Computed values

Compound	Space group	System	Functional	Remark	Result	expt.
CrFe3S6	R-3	-	MACE-MPA-0 (machine-learned potential)	-	bulk modulus 44 GPa	-
gallium orthoniobate (GaNbO4)	C2/m, #12	(001) plane strained biaxially by +4.5%, remaining dimensions unchanged	DFT-PBEsol	doubtful	hole mass (harmonic mean over directions) 3.431 m_e	-
sodium tellurate(VI) (Na2TeO4)	I4/mmm, #139	-	DFT-PBEsol	-	volume 13.1 Å³/atom	Na2TeO4 (Pbcn): volume = 13.22 Å³/atom (diffraction)
SbScSe3	P2_1/m, #11	(001) plane strained biaxially by +1.6%, remaining dimensions unchanged	rVV10	-	mean electron effective mass 0.63 m_e	-
aluminium orthophosphate (AlPO4)	P6_422, #181	under biaxial strain of -1% in the (0001) plane	DFT-PBEsol	-	energy relative to the unstrained cell 1.110 meV/atom; mean in-plane stress, positive in tension -1.137 GPa	-
ZnSnSe	R3m	on the lattice of HgSnSe	hybrid DFT (HSE06)	-	calculated smallest direct gap 0.757 eV	-
strontium molybdate(VI) (SrMoO4)	I4_1/amd, #141	-	DFT-PBEsol	-	calculated band gap 3.90 eV	-
Bi2NiRuTi2	I-42d, #122	under biaxial strain of +1.6% in the (001) plane	DFT-PBEsol	-	energy relative to the unstrained cell 6.421 meV/atom; mean in-plane stress, positive in tension 3.338 GPa	-